At the HSE level, BeSiO3 [Pbcm] shows a theoretical band gap of 7.54 eV.
At the rev-vdW-DF2 level, yttrium oxybromide (YOBr) [P4/nmm] shows a ΔHf of -3.08 eV/atom.
At the GGA-PBE level, Bi2O3 [R32] shows a net magnetic moment μ of 0.00 μB/atom.
At the r²SCAN+rVV10 level, Ca5Mn2AgBi5 [C2] shows a FM stabilisation energy against the most favourable competing order of -65 meV per magnetic atom.
According to r²SCAN+D4, (C2H6O)2(Br2) [C2] has a theoretical Eg^dir of 2.57 eV.
At the r²SCAN level, MoReN [P3m1] shows a net magnetic moment μ of 0.00 μB/atom.
According to r²SCAN+U+rVV10, Cs3Fe2Cl7F2 [Cm] has a density of 3.38 g/cm³.
According to r²SCAN, GdAg2 [Imma] has a density of 9.28 g/cm³, an energy relative to competing phases of 6 meV atom⁻¹, a cohesive energy per atom of 3.50 eV/atom and a DOS at the Fermi level of 0.58 per eV per atom.
At the r²SCAN+rVV10 level, CsK4CuSb2 [R-3m] shows a density of 3.41 g/cm³, an energy relative to competing phases of 10 meV atom⁻¹ and a cohesive energy per atom of 2.27 eV/atom.
At the r²SCAN level, Ta2Fe3Si [P6_3/mmc] shows a net magnetic moment μ of 0.00 μB/atom.
At the PBEsol+DMFT at 600 K with a fixed double counting, paramagnetic level, ZrTiCr2Ge2 [P-62m] (double counting: fixed, kelvin: 600) shows an Eg (DMFT, paramagnetic) of 0.0 eV, a m*/m_band (DMFT) of 3.4, a DMFT electronic specific heat coefficient per formula unit of 93.7 mJ/(mol K²), a local magnetic moment at long times in dynamical mean-field theory of 2.0 Bohr magnetons and a DMFT local moment μ_loc (instantaneous) of 2.80 Bohr magnetons.
According to r²SCAN+U, orthorhombic molybdenum(VI) oxide has a ΔHf of -1.87 eV/atom. In the lab, it shows a formation enthalpy of -744.5 kJ/mol (powder, combustion calorimetry).
According to r²SCAN+rVV10, Rb2SmScTe4 [R-3m] has a density of 5.06 g/cm³ and an energy relative to competing phases of 11 meV atom⁻¹.
At the r²SCAN+rVV10 level, chenite (Pb4Cu(SO4)2(OH)6) shows a ΔHf of -1.35 eV/atom.
At the r²SCAN+U level, Co2Mn3F10 [C2/m] shows a density of 4.19 g/cm³ and an energy relative to competing phases of 22 meV atom⁻¹.
At the HSEsol level, KAgTe [P6_3/mmc] shows a theoretical Eg^dir of 1.29 eV, a density of 4.90 g/cm³ and an energy relative to competing phases of -52 meV atom⁻¹.
According to r²SCAN+rVV10, NbNi2Si2 [I4/mmm] has a net magnetic moment μ of 0.00 μB/atom.
At the r²SCAN+rVV10 level, Rb2(OH)2·H2O [Cm] shows a ΔHf of -1.36 eV/atom.
According to r²SCAN, AgAu [Pmma] has a bulk modulus K of 126 GPa.
At the r²SCAN level, LiSrAs [P6_3/mmc] (nonmagnetic calculation) shows a ΔHf of -1.21 eV/atom.
According to r²SCAN, SrZnSbF [P4/nmm] has a density of 5.58 g/cm³, an energy relative to competing phases of -9 meV atom⁻¹ and a cohesive energy per atom of 3.65 eV/atom.
According to r²SCAN, LiTiTe2 [P-3m1] (remark: the magnetic order is undecided) has a maximum local moment m_max of 0.93 Bohr magnetons, a saturation magnetization of 0.12 T, an abs((N_↑ − N_↓)/(N_↑ + N_↓)) at EF of 100 % and a FM stabilisation energy against the most favourable competing order of 2 meV per magnetic atom.
At the r²SCAN+rVV10 level, Hf(TeO3)F2 [P-1] shows a ΔHf of -2.78 eV/atom.
At the r²SCAN level, Lu2Ni2Pb [Cmmm] shows a net magnetic moment μ of 0.00 μB/atom.
According to r²SCAN, MnPdZn [I4mm] has a density of 8.67 g/cm³, a cohesive energy per atom of 3.34 eV/atom and a DOS at the Fermi level of 0.291 per eV per atom.
At the GGA-PBE level, cobalt pyrovanadate (Co2V2O7) [C2/m] shows a net magnetic moment μ of 0.00 μB/atom.
According to r²SCAN, Li6Mn4As5 [C2] has a net magnetic moment μ of 0.60 μB/atom.
According to r²SCAN, BaCe2EuO6 [Pmc2_1] (remark: the magnetic order is undecided) has a net magnetic moment μ of 0.70 μB/atom.
At the HSE level, CsCu2Sc3Te6 [C2/m] shows a theoretical Eg^dir of 1.04 eV.
According to r²SCAN, CsAg [Fm-3m] has a mean atomic volume of 54.9 Å³ per atom.
At the r²SCAN level, CaO6 [I4_1/amd] shows a maximum local moment m_max of 0.31 Bohr magnetons, a saturation magnetization of 0.00 T and a FM stabilisation energy against the most favourable competing order of -4 meV per magnetic atom.
According to r²SCAN+U, UV2O6 [P-31m] has a mean atomic volume of 11.4 Å³ per atom.